Computed values

SbOCl (I4$_{1}$/a) by r²SCAN+rVV10 → mean atomic volume 31.2 Å3/atom [observed: SbOCl (P21/c): volume = 22.66 Å³/atom (diffraction)]
YAlF$_{6}$ (Fm-3m) by PBE0 → mean atomic volume 15.7 Å3/atom
NbGaSi (Fdd2) by r²SCAN+D4 → mean atomic volume 15.4 Å3/atom
SrCaCo$_{2}$N$_{2}$ (Pmmm) by r2SCAN → mean atomic volume 16.1 Å3/atom
Pd$_{2}$ZnAl (Fm-3m) by r2SCAN → mean atomic volume 14.1 Å3/atom
Zr$_{4}$Au$_{2}$B (Fd-3m) by PBEsol → mean atomic volume 18.5 Å3/atom
Sc$_{8}$Sb$_{7}$Te (Fm-3m) by r²SCAN+rVV10 → mean atomic volume 25.1 Å3/atom
SnSbSe$_{2}$F (P2$_{1}$/m) by HSE06+D3 → mean atomic volume 24.2 Å3/atom
Sn$_{3}$IrF$_{3}$ (R-3c) by r²SCAN+rVV10 → mean atomic volume 18.8 Å3/atom
Rb2TlBi3 (P-3m1) by r²SCAN+rVV10 → mean atomic volume 41.1 Å3/atom
Si$_{2}$B$_{2}$O$_{7}$ (Pmn2$_{1}$) by HSE06 → mean atomic volume 11.3 Å3/atom
SrCa$_{3}$Al$_{4}$Ge$_{4}$ (P-6m2) by r2SCAN → mean atomic volume 23.4 Å3/atom
B-V$_{2}$O$_{5}$ by r²SCAN+U → mean atomic volume 10.2 Å3/atom [observed: V2O5 (Pmmn): volume = 12.80 Å³/atom (292 K, diffraction)]
KBa$_{2}$SrTi$_{2}$Ta$_{2}$O$_{12}$ (P6$_{3}$/mmc) by r2SCAN → mean atomic volume 13.2 Å3/atom
Se5S (C2) by HSEsol → mean atomic volume 26.4 Å3/atom
Lu$_{3}$Sc$_{2}$Al$_{3}$O$_{12}$ garnet by r2SCAN → mean atomic volume 11.4 Å3/atom
LiTcGa$_{2}$ (Fm-3m) by r2SCAN → mean atomic volume 13.8 Å3/atom
TiWO$_{4}$ (P2$_{1}$/m) by r2SCAN → mean atomic volume 11.2 Å3/atom
CuAl$_{2}$GeSiAs$_{5}$ (C2) by HSE06 → mean atomic volume 21.9 Å3/atom
W$_{2}$OsIr (Pmm2) by r2SCAN → mean atomic volume 14.9 Å3/atom
Ag$_{2}$MgF$_{8}$ (P2$_{1}$/c) by r2SCAN → mean atomic volume 13.4 Å3/atom
SiO$_{2}$ (P-42$_{1}$m) by r2SCAN → mean atomic volume 19.5 Å3/atom [observed: SiO2 (P3121): volume = 12.56 Å³/atom (diffraction)]
Ti$_{2}$N$_{2}$F (C2/m) by r2SCAN → mean atomic volume 10.9 Å3/atom
Ti$_{2}$VMo$_{2}$C$_{4}$ (P-3m1) by PBEsol → mean atomic volume 10.4 Å3/atom